First-principles data

PBEsol run on HfPtSSe3 (P3m1) finished: density of states N(E) averaged over approximately E_F ± 0.2 eV = 0.115 states/eV per atom
PBEsol run on Cs2TeBrF6 (Fm-3m), on the lattice of Cs2SeBrF6 finished: density of states N(E) averaged over approximately E_F ± 0.2 eV = 0.360 states/eV per atom
PBEsol run on InSnO3Br (Pmmm), +2.4% biaxial strain in the (001) plane, other dimensions held finished: mean in-plane stress σ_∥ (positive = tensile) = 6.364 GPa
PBE run on PbSn (F-43m) (remark: without LO-TO splitting) finished: ω_max(Γ) = 133 cm-1
vdW-DF-C09 run on alpha-CsCl finished: mean atomic volume = 31.7 Å³ per atom [experiment: volume = 35.04 Å³/atom (diffraction)]
PBEsol run on Pb2SeTe (P-6m2), at 8 GPa finished: mean atomic volume = 32.8 Å³ per atom
PBE+U run on Eu2Rh5Si4 (Fmmm) finished: mean atomic volume = 17.9 Å³ per atom
PBE run on Pb4C3Ge (Amm2) finished: formation energy from the elements = 1.27 eV atom⁻¹
MEAM (force field) run on rock-salt TiN (Fm-3m), -3% biaxial strain in the (001) plane finished: E(ε) − E(0) = 44.09 meV atom⁻¹, mean in-plane stress σ_∥ (positive = tensile) = -26.39 GPa
HSE06 run on Bi2Se3 (Pnma), at 3 GPa finished: theoretical band gap = 1.21 eV [experiment: Bi2Se3 (tetradymite type, R-3m) at ambient pressure: band gap = 0.28 eV]
PET-OMat-S (machine-learned potential) run on Pt2VSi (P2_1/m) finished: lowest optical-branch frequency at the BZ center (negative for an imaginary mode) = 66.14 cm-1
revPBE+D3(BJ) run on InGa3Al2P6 (P3m1) finished: hole conductivity effective mass (directional harmonic mean) = 0.354 m0
PBE run on TaNbV2O10 (Amm2) finished: mean atomic volume = 15.9 Å³ per atom
MACE-MPA-0 (machine-learned potential) run on LaTiO2Se (P4/mmm) finished: bulk modulus B = 136 GPa
SevenNet-l3i5 (machine-learned potential) run on CrMn2GaN (P4_2/mmc) finished: transverse sound velocity v_t of the polycrystalline aggregate = 3.106 km/s, Debye temperature from elastic constants = 467.6 K
LDA run on NbWS3Se (P3m1) finished: density of states N(E) averaged over approximately E_F ± 0.2 eV = 0.461 states/eV per atom
LDA run on BaSrHf2O6 (P4/mmm) finished: theoretical smallest valence-to-conduction band gap at the same k-point = 3.887 eV
MACE-MPA-0 (machine-learned potential) run on TiTaNbC3 (I4mm), +1% uniaxial strain along [110], other dimensions held finished: E(ε) − E(0) = 2.212 meV atom⁻¹, uniaxial tensile stress (negative in compression) = 6.374 GPa
PET-MAD-S 1.6 (machine-learned potential) run on 24R-SiC, +0.8% biaxial strain in the (10-10) plane finished: mean atomic volume = 10.5 Å³ per atom [experiment: unstrained SiC (24-layer polytype, R3m): volume = 10.37 Å³/atom (diffraction)]
PBE run on K6ZnTe4 (P6_3mc), -2% biaxial strain in the (0001) plane finished: hole conductivity effective mass (directional harmonic mean) = 0.879 m0, E(ε) − E(0) = 3.133 meV atom⁻¹, mean in-plane stress σ_∥ (positive = tensile) = -0.615 GPa
PBE run on L12 Ag3Mg finished: mean Fermi velocity ⟨v_F⟩ = 12.02 10⁵ m/s, Voigt–Reuss–Hill shear modulus = 27.40 GPa, Hill Young's modulus E_H = 73.58 GPa, elastic stiffness coefficient c11 = 96.92 GPa, elastic stiffness coefficient c12 = 68.57 GPa, elastic stiffness coefficient c44 = 42.50 GPa
PBEsol run on Sc4COCl4, ultrathin sheet, +1.5% biaxial strain in its plane finished: density of states N(E) averaged over approximately E_F ± 0.2 eV = 0.314 states/eV per atom, E(ε) − E(0) = 4.175 meV atom⁻¹, avg. in-plane σ_2D (tension > 0) = 2.421 N/m
optB88-vdW run on CrMoN2 (P-3m1) (remark: doubtful) finished: density of states N(E) averaged over approximately E_F ± 0.2 eV = 0.673 states/eV per atom, mean Fermi velocity ⟨v_F⟩ = 4.398 10⁵ m/s
LDA run on Si3C2Ge (Imm2), -1.6% uniaxial strain along [100] finished: density of states N(E) averaged over approximately E_F ± 0.2 eV = 0.132 states/eV per atom